Simulation summary

formula; symmetry; system; theory; remark; result; measured
Co1 Ni1 Si2; Pmn2_1, no. 31; (010) slab, 10.4 Å film; r2SCAN; -; N(E) within ~0.2 eV of EF 0.663 states/eV per atom; -
C3 Ta2 V1; Immm, no. 71; (010) slab, 4.4 Å film; PET-MAD-S 1.6 (machine-learned potential); -; surface energy σ 1.81 J/m²; -
ordered InP0.5Sb0.5; P3m1, no. 156; -; PET-OMAD-S (machine-learned potential); -; average volume per atom 29.8 Å^3/atom; -
Nb1 S1 Se1; P6_3mc, no. 186; free-standing 2D crystal, 2 layers; PBE; -; N(E) within ~0.2 eV of EF 0.903 states/eV per atom; -
Ge1 Mn1 Nb1; P-62m, no. 189; (10-10) slab, 5.5 Å film; LDA; -; "average distance from each atom to its closest neighbor 2.484 Å; separation of the film's two opposite outermost atomic planes 4.167 Å; minimum distance between any two atoms 2.354 Å"; -
Cd1 Se3 Te3 Zn5; P31m, no. 157; -; PET-MAD-S 1.6 (machine-learned potential); -; "Hill shear modulus 22.88 GPa; polycrystalline Young's modulus (Hill) 59.62 GPa; maximum zone-centre vibrational frequency of the computational cell 206.2 cm^-1; mixing energy relative to Cd2SeTe and Zn2SeTe in the P3m1 structure -8.431 meV/atom"; -
Al4 Pd1 Zn1; R-3m, no. 166; (11-20) slab, 4.2 Å film; PBEsol; -; surface energy σ 1.25 J/m²; -
divanadium carbide; P-3m1, no. 164; -; PBEsol; -; average volume per atom 10.6 Å^3/atom; V2C (Pbcn): volume = 10.99 Å³/atom (diffraction)
N3 Ta1 Ti1 W1; P3, no. 143; neutral antisite Ti on the Ta sublattice (TiTa), 36-atom cell; PBEsol; -; N(E) within ~0.4 eV of EF 0.127 states/eV per atom; -
villiaumite (sodium fluoride); -; -; WC; -; computed energy band gap 6.27 eV; band gap = 11.5 eV (approximate)
α-silicon nitride; -; substitutional O on the N site (ON) (site 1 of 4), 1 in 16; PBE; -; "a-axis lattice constant 7.878 Å; unit cell dimension c 5.715 Å; mean distance between the dopant and its 3 nearest neighbours 1.913 Å; change in average atomic volume 2.107 %"; -
Ir1 Mn2 Pt1; C2/m, no. 12; -; revPBE; not the ground state; "N(E) within ~0.4 eV of EF 1.103 states/eV per atom; near-EF spin polarization 27.78 %; largest single-site spin moment (m_max) 1.641 μ_B"; -
ordered LiTa0.5Nb0.5O3; R3, no. 146; -; PET-OMat-S (machine-learned potential); -; average volume per atom 10.9 Å^3/atom; -
Ba3Al2Si2; Immm; (100) surface, 6.4 Å film; PBE; -; work function φ 2.60 eV; -
Au1 Ni1; R-3m, no. 166; (10-10) slab, 4.1 Å film; PBE; -; work function φ 5.09 eV; -
ordered NiSi0.5Ge0.5; Pmc2_1, no. 26; (010) slab, 16.9 Å film; PBEsol; -; N(E) within ~0.2 eV of EF 0.438 states/eV per atom; -
Al3 As1 N1 P1; P3m1, no. 156; (11-20) slab, 7.3 Å film; PBE+D2; -; computed direct gap Eg,dir 1.306 eV; -
Al2 Ga2 O8 Si1; C2/m, no. 12; (001) slab, 22.5 Å film; MACE-MPA-0+D3(BJ) (machine-learned potential); -; surface energy σ 1.76 J/m²; -
zinc-blende gallium(III) nitride; -; (110) slab, 11.1 Å film; PBEsol; -; valence band maximum below the vacuum level 5.82 eV; "GaN (P63mc): ionisation energy = 7.5 eV (p-type; sum of electron affinity and band gap)"
ordered PbZr0.5Ti0.5O3; Amm2, no. 38; (010) slab, 8.0 Å film; PBE; -; "average distance from each atom to its closest neighbor 2.022 Å; separation of the film's two opposite outermost atomic planes 7.885 Å; minimum distance between any two atoms 1.755 Å"; -
Ge2 Ir1 Ni1 Pd2; P-4m2, no. 115; (001) slab, 6.4 Å film; PBEsol; -; surface energy σ 1.41 J/m²; -
lanthanum sesquicarbide; I-43d, no. 220; neutral C monovacancy (VC), 40-atom cell; r2SCAN+D3(BJ); -; N(E) within ~0.4 eV of EF 0.516 states/eV per atom; -
Ag1 Al3 Cu1; P3m1, no. 156; (11-20) slab, 6.3 Å film; PET-OMat-S (machine-learned potential); -; surface energy σ 0.83 J/m²; -
lithium zinc thiophosphate; I-4, no. 82; (100) slab, 11.4 Å film; HSE06@PBE; -; computed energy band gap 3.78 eV; bulk LiZnPS4 (I-4): band gap = 3.38 eV (powder, optical gap)
Au1 Hf2; I4/mmm, no. 139; (001) slab, 5.8 Å film; PBEsol; -; "average distance from each atom to its closest neighbor 2.885 Å; separation of the film's two opposite outermost atomic planes 3.571 Å; minimum distance between any two atoms 2.885 Å"; -
Ga4 Ti2 Y1; I4/mmm, no. 139; substitutional Si on the Ga site (SiGa), 25% Si; vdW-DF-C09; -; N(E) within ~0.4 eV of EF 0.686 states/eV per atom; -
Al1 As3 Ga5 P3; P1, no. 1; substitutional Si on the As site (SiAs) (next to 4 Ga), 1 in 9; PET-OMat-S+D3(BJ) (machine-learned potential); -; substitution energy 1.19 eV; -
Al1 Cd1 In1 O4; R3m, no. 160; (11-20) slab, 6.7 Å film; PBE; -; valence band maximum below the vacuum level 6.05 eV; -
palladium monosilicide; Pmmn, no. 59; (001) slab, 15.0 Å film; vdW-DF; doubtful: it includes the strain energy of another functional's geometry; surface energy σ 0.86 J/m²; -
Ge1 Si1 Ti1; Fdd2, no. 43; (100) slab, 4.9 Å film; PBEsol; -; N(E) within ~0.2 eV of EF 0.476 states/eV per atom; -
Be2 Na2 O3; P2_1/c, no. 14; (001) slab, 12.3 Å film; HSE06@PBE; -; electron affinity (EA) 1.37 eV; -
Rh2 Ru5; C2/m, no. 12; (100) slab, 8.8 Å film; r2SCAN+SOC; -; N(E) within ~0.2 eV of EF 1.211 states/eV per atom; -